Simulation summary

DFT (PBE) gives Li8AlAs (space group P63mc, No. 186) an average volume per atom of 16.9 A^3/atom.

r2SCAN meta-GGA predicts that CeNi3Al6 (space group P6/mmm) has an average volume per atom of 15.1 A^3/atom.

r2SCAN+rVV10 gives CsLa2CuSe6 (space group C2/m, No. 12) an average volume per atom of 29.4 A^3/atom.

r2SCAN meta-GGA gives NaAgO2 (space group C2/m, No. 12) an average volume per atom of 12.9 A^3/atom.

r2SCAN+rVV10 predicts that BaRh3O6 (space group C2/m, No. 12) has an average volume per atom of 14.6 A^3/atom.

r2SCAN meta-GGA gives Zr3NiPd2Al3 (space group P-62m, No. 189) an average volume per atom of 17.1 A^3/atom.

r2SCAN+rVV10 gives Na3I6Br (space group C2/m, No. 12) (no spin) an average volume per atom of 36.7 A^3/atom.

DFT (PBE) gives SrPtGe (space group P63/mmc) an average volume per atom of 24.6 A^3/atom.

r2SCAN meta-GGA gives YZrO2N (space group R3m) an average volume per atom of 14.1 A^3/atom.

r2SCAN+rVV10 gives Na2CdSe2 (space group Pbcn, No. 60) an average volume per atom of 26.4 A^3/atom.

DFT (PBE) gives RbTlSe2 (space group I-42d, No. 122) an average volume per atom of 37.7 A^3/atom.

r2SCAN+rVV10 gives copper(II) tetracyanoborate (CuB2C8N8) (space group C2/m, No. 12) an average volume per atom of 14.7 A^3/atom.

DFT (PBE) gives UMgSn (space group I4/mmm, No. 139) an average volume per atom of 25.6 A^3/atom.

DFT (PBEsol) gives delafossite CuCoO2 (space group R-3m) an average volume per atom of 9.7 A^3/atom. When it is measured, the volume is 10.05 Å³/atom (diffraction).

r2SCAN+rVV10 predicts that MgZnS2 (space group R-3m) has an average volume per atom of 16.8 A^3/atom.

r2SCAN meta-GGA gives BaMn4SiP2 (space group P4/mmm) an average volume per atom of 19.6 A^3/atom.